Pd4Sn [Fdd2, #43], neutral Pd-on-Sn antisite (Pd_Sn), 30-atom supercell | DFT-r2SCAN | average outward breathing displacement of the defect's nearest neighbours -0.005 Å | maximum host-atom displacement 0.055 Å
copper germanium sulfide [Fdd2, #43] | HSE12s | calculated energy gap 1.31 eV; vs expt.: Cu2GeS3 (Cc): band gap = 1.65 eV (powder, 295 K, quantum-efficiency edge)
ScSb3Se4S2 [Pm, #6] | GLLB-SC | CBM effective mass 0.35 m0
In3Cu2Co2Sb3 [P3m1], Ga substituting for Co (next to 1 Cu, 1 In and 6 Sb), 1 in 6 | r²SCAN-L (remark: doubtful: it includes the strain energy of another functional's geometry) | energy of substitution 0.24 eV
Ba2CoN2, (001) film, about 13 Å thick (on the ordered crystal's own axes), with O for the outermost N | DFT-PBEsol (remark: doubtful) | WF 1.28 eV
(001)-oriented CoCu2Al8 surface [C2/m, #12], slab thickness = 9.9 Å | DFT-r2SCAN | average nearest-neighbor distance 2.417 Å | extent of the slab's atomic coordinates along the surface normal 8.921 Å | shortest interatomic distance d_min 2.307 Å
SrMg2Rh [Cmcm, #63], In incorporated on the Mg sublattice (In_Mg), 1 of 16 replaced | DFT-PBEsol | energy of substitution -0.52 eV
CoRh3Pt2Al8 [Cm] | DFT-HSE06 | average volume per atom 14.3 Å³ per atom
(100)-oriented Zr4N3 surface [I4/mmm, #139], slab thickness = 4.5 Å | DFT-r2SCAN | average nearest-neighbor distance 2.248 Å | extent of the slab's atomic coordinates along the surface normal 2.505 Å | shortest interatomic distance d_min 2.194 Å
MnCu3Al6 [P3m1], Ni substituting for Al (site 3 of 6), 1 in 24 | DFT-r2SCAN | near-Fermi-level density of states (DOS, window half-width ≈ 0.4 eV) 0.309 states/eV per atom | DOS spin polarization near EF -34.33 % | net spin magnetic moment per cell 9.289 Bohr magnetons | largest on-site spin moment 2.785 Bohr magnetons
VZn5Pt3 [Imm2, #44] | DFT-PBEsol | magnetic moment per atom 0.15 μ_B/atom
(100)-oriented ZnIn2GeN4 surface [I-42m, #121], slab thickness = 7.1 Å | DFT-HSE06 | calculated Eg (direct) 0.249 eV
(11-20)-oriented ordered Hg0.25Zn0.75Se surface [P3m1, #156], slab thickness = 10.1 Å | optB88-vdW (remark: doubtful: it includes the strain energy of another functional's geometry) | surface energy γ 0.38 J/m2
CoPdNi3 [R3m, #160] | MACE-MPA-0 (machine-learned potential) | c44 82.53 GPa | Poisson's ratio (Voigt–Reuss–Hill average) 0.302 | longitudinal wave speed cL in a polycrystal 5.833 km s⁻¹ | speed of sound (shear waves, polycrystal) 3.104 km s⁻¹ | ΘD (elastic) 450.4 K
(11-20)-oriented ordered Ba0.5Ca0.5As surface [P-6m2, #187], slab thickness = 11.8 Å | HISS+SOC | EA 2.72 eV
magnesium iodide [P3m1, #156], isolated sheet, layer count 2 | PBEsol+D3(BJ) | hole eff. mass (directional harmonic avg.) 1.135 m0
Y2Tl2SSe3 [P3m1], neutral Y vacancy (next to 6 Se), 32-atom cell | DD-r²SCANH (remark: doubtful) | net spin magnetic moment per cell 0.999 Bohr magnetons
(11-20)-oriented YAlCO surface [P63mc, #186], slab thickness = 5.1 Å | r²SCAN+D3(BJ) | EA 2.59 eV
Sc4FeRh3 [I4/mmm, #139], neutral vacant Sc site (Vac_Sc), pure-element reservoirs, 32-atom supercell | PET-OMat-S (machine-learned potential) | formation enthalpy 3.87 eV
Sr2NiCuSb2 [P-6m2, #187], Al incorporated on the Ni sublattice (Al_Ni), 1 of 4 replaced | HSE12s (remark: doubtful) | near-Fermi-level density of states (DOS, window half-width ≈ 0.4 eV) 0.190 states/eV per atom
(001)-oriented Co6Cu surface [C2/m, #12], slab thickness = 14.7 Å | DFT-r2SCAN | near-Fermi-level density of states (DOS, window half-width ≈ 0.2 eV) 0.768 states/eV per atom | DOS spin polarization near EF -64.61 % | largest on-site spin moment 2.063 Bohr magnetons
Cd7HgS7Se [R3m, #160], neutral Se-on-S antisite (Se_S) (site 6 of 7), 48-atom supercell | DFT-HSE06 | calculated widest gap in the density of states around EF 1.102 eV | calculated electronic gap between occupied and empty levels 1.102 eV
TiAu [P4/mmm], Hf substituting for Ti, 1 in 16 | DFT-r2SCAN | near-Fermi-level density of states (DOS, window half-width ≈ 0.4 eV) 1.162 states/eV per atom
Zr5Ge4 [P63/mcm, #193], Mo incorporated on the Zr sublattice (Mo_Zr) (8-fold site), 1 of 20 replaced | PET-MAD-S 1.6 (machine-learned potential) | energy of substitution 1.47 eV